According to PET-MAD-S 1.6 (machine-learned potential), Cs2LiGaH6 in P-3m1 has a polycrystalline shear modulus in the Voigt-Reuss-Hill approximation of 11.82 GPa, a VRH-averaged elastic modulus E of 29.10 GPa, a stiffness matrix element C11 of 34.59 GPa, a stiffness matrix element C12 of 14.34 GPa, a stiffness matrix element C13 of 0.23 GPa and a stiffness matrix element C33 of 64.70 GPa. According to DFT-r2SCAN, the (110) surface of pyrite iridium oxide (6.9 Å film) has a surface energy of 2.3 J m-2. At the r2SCAN+D3(BJ)-ATM level, a neutral silicon monovacancy (site 1 of 2) in MgZnSi<sub>2</sub>N<sub>4</sub> in Pc, no. 7 (32-atom cell) shows a net μ<sub>spin</sub> per cell of 4 μ_B and a maximum atom-resolved spin moment of 0.565 μ_B. According to DFT-r2SCAN, the (110) surface of AlCu in P4/mmm, no. 123 (6.0 Å film) has a mean density of states in a window of roughly ±0.2 eV centred on E<sub>F</sub> of 0.327 states/eV per atom. According to DFT-PBEsol, Al2NP in P3m1 has a ΔE<sub>f</sub> of -0.7 eV per atom. At the DFT-r2SCAN level, fcc copper shows a volume per atom of 12 A^3/atom. As measured, it has a volume of 11.49 Å³/atom (180 K, diffraction). At the LDA+U level, CrBr3 in R-3 shows a magnetic moment of 0.8 Bohr magnetons per atom. Experiment gives it a saturation moment per atom of 0.75 μB. At the revPBE+D3(BJ) level, the (010) surface of MgZnO<sub>2</sub> in Pmc2<sub>1</sub>, no. 26 (16.8 Å film) shows a calculated min. direct gap of 1.744 eV. When MgZnO2 (alloy, P63mc) is measured, the band gap is 4.5 eV (film). At the DFT (LDA) level, Hf<sub>6</sub>CN<sub>5</sub> in C2/m, no. 12 shows a mean density of states in a window of roughly ±0.4 eV centred on E<sub>F</sub> of 0.265 states/eV per atom. At the DFT-r2SCAN level, the (11-20) surface of ZrSiC<sub>2</sub> in R3m, no. 160 (6.6 Å film) shows a calculated band gap of 0.9 eV. According to DFT-PBEsol, the (001) surface of α-cristobalite germanium dioxide (9.0 Å film) has an ionization potential of 8.1 eV. According to PBE+D3(BJ), a 2D form of ε-indium monoselenide (3 layers) has a cleaving energy of 0.3 J m-2. At the DFT-PBEsol level, the (110) surface of Ti<sub>3</sub>Sn<sub>2</sub>Sb<sub>2</sub> in C2/m, no. 12 (8.0 Å film) shows a surface energy of 1.0 J m-2. According to r2SCAN+rVV10+SOC, Ge<sub>2</sub>SSe in P2<sub>1</sub>/m, no. 11 has an effective mass of electrons of 0.31 m_0. At the PBE+D3(BJ) level, a sheet of Bi4SeS5 in Pm (3 layers) shows a mean distance to the closest neighbouring atom of 2.785 Å, a geometric thickness (center to center of the outermost atoms) of 25.25 Å and an average interlayer spacing of 9.243 Å. At the PBE+rVV10L level, the (100) surface of GaAl<sub>5</sub> in C2/m, no. 12 (6.0 Å film) (remark: doubtful: it includes the strain energy of another functional's geometry) shows a surface energy of 1.1 J m-2.